Calculated properties

* AuSeO3 (P21/m): SevenNet-0 (machine-learned potential) V/N 14.4 Å³ per atom
* Al5 Ni2 Zr1 (#139): PBEsol V/N 14.4 Å³ per atom
* Al2 Bi3 Lu3 N1 (#42): PET-MAD-S 1.6 (machine-learned potential) V/N 26.0 Å³ per atom
* Ag1 Pt6 Zr1 (#123): PBEsol V/N 15.6 Å³ per atom
* Al2 C2 Mo5 N1 (#166), under an applied pressure of 5 GPa: PBEsol V/N 12.2 Å³ per atom
* Sc2STe2 (R-3m): rev-vdW-DF2 V/N 25.2 Å³ per atom
* Pb4Sn4SeTe7 (R3m), at 1.5 GPa: MACE-MPA-0 (machine-learned potential) V/N 32.2 Å³ per atom
* C6H6N2OS2 (P21), at 0.5 GPa: r2SCAN+D3(BJ) V/N 10.8 Å³ per atom; vs experiment: C6H6N2OS2 (P21) at ambient pressure: volume = 11.79 Å³/atom (203 K, diffraction)
* Ag1 F6 Li1 V1 (#149): r²SCAN V/N 12.0 Å³ per atom
* dicobalt nitride (Co2N) (#60): MACE-MPA-0 (machine-learned potential) V/N 8.9 Å³ per atom; vs experiment: Co2N (Pnnm): volume = 9.52 Å³/atom (diffraction)
* Ni15 Pt1 (#187): EAM (force field) V/N 11.0 Å³ per atom
* Al2 Cu2 Nb2 Ni1 Pt1 (#115): PBEsol V/N 14.1 Å³ per atom
* Cs2H2Te (C2/c): PBEsol V/N 33.6 Å³ per atom
* Au1 Cu1 (#221): CHGNet 0.3.0 (machine-learned potential) V/N 14.9 Å³ per atom; vs experiment: Au1 Cu1 (P4/mmm): volume = 14.39 Å³/atom (diffraction)
* Cu1 Mg2 Ru1 (#123): PBEsol V/N 14.7 Å³ per atom
* Xe (Fm-3m): HSE06+D3 V/N 72.4 Å³ per atom